Q: What does MACE-MPA-0 (machine-learned potential) give for Ca2NiWO6 (space group I4/m) (remark: without LO-TO splitting)?
A: The top zone-centre optical mode is 832 1/cm.

Task: estimate the PET-OMat-S (machine-learned potential) result for Ga2AlAs3 (space group Imm2) (+1.6% (001) biaxial strain, out-of-plane dimension fixed) (remark: without LO-TO splitting).
Answer: top zone-centre optical mode 332 1/cm

Q: What does DFT (PBEsol) give for ScGaN2 (space group P3m1) (remark: without LO-TO splitting)?
A: The top zone-centre optical mode is 618 1/cm.

Task: estimate the PET-OMat-S+D3(BJ) (machine-learned potential) result for BeZn2S2Se (space group P3m1) (remark: without LO-TO splitting).
Answer: top zone-centre optical mode 545 1/cm

Q: What does GFN1-xTB (tight binding) give for GaAl2P3 (space group P3m1) (remark: without LO-TO splitting)?
A: The top zone-centre optical mode is 390 1/cm.

Task: estimate the DFT (PBEsol) result for K2TaNbO6 (space group Amm2) (+1.5% biaxial strain in the (001) plane) (remark: without LO-TO splitting).
Answer: top zone-centre optical mode 851 1/cm

Task: estimate the MACE-MPA-0+D3(BJ) (machine-learned potential) result for CdZnGeO4 (space group Pmma) (remark: without LO-TO splitting).
Answer: top zone-centre optical mode 720 1/cm

Task: estimate the DFT (r2SCAN) result for a 2D form of HfSnS4 (remark: without LO-TO splitting).
Answer: top zone-centre optical mode 344 1/cm

Q: What does DFT (PBEsol) give for Al3InP4 (space group P-43m) (+1% (001) biaxial strain, out-of-plane dimension fixed) (remark: without LO-TO splitting)?
A: The top zone-centre optical mode is 412 1/cm.

Task: estimate the DFT (PBEsol) result for Li2ZrN2 (space group P-3m1) (-1.5% uniaxial strain along [11-20]) (remark: without LO-TO splitting).
Answer: top zone-centre optical mode 635 1/cm

Task: estimate the MACE-MPA-0 (machine-learned potential) result for In2NAs (space group Pmn21) (+3.6% (001) biaxial strain, out-of-plane dimension fixed) (remark: without LO-TO splitting).
Answer: top zone-centre optical mode 434 1/cm

Task: estimate the CHGNet 0.3.0 (machine-learned potential) result for PbTe (space group P63/mmc) (remark: without LO-TO splitting).
Answer: top zone-centre optical mode 87 1/cm
Experiment gives PbTe (Fm-3m) a highest zone-centre phonon of 31.69 cm⁻¹ (300 K, zone-centre TO phonon).

Task: estimate the PBE+D3(BJ) result for rocksalt AgCl (space group Fm-3m) (remark: without LO-TO splitting).
Answer: top zone-centre optical mode 116 1/cm
Measurements on it find a highest zone-centre phonon of 105 cm⁻¹ (290 K, far-infrared reflection).

Task: estimate the EDIP (force field) result for Si (space group Ia-3) (+1% biaxial strain parallel to (001)) (remark: without LO-TO splitting).
Answer: top zone-centre optical mode 560 1/cm
In the lab, unstrained Si (Fd-3m) shows a highest zone-centre phonon of 521 cm⁻¹ (at room temperature, by Raman spectroscopy).

Q: What does DFT (PBEsol) give for SiC3 (space group P-4m2) (+3% biaxial strain parallel to (001)) (remark: without LO-TO splitting)?
A: The top zone-centre optical mode is 1019 1/cm.

Q: What does PET-OMat-S (machine-learned potential) give for TaMo2N3 (space group P-6m2) (remark: without LO-TO splitting)?
A: The top zone-centre optical mode is 581 1/cm.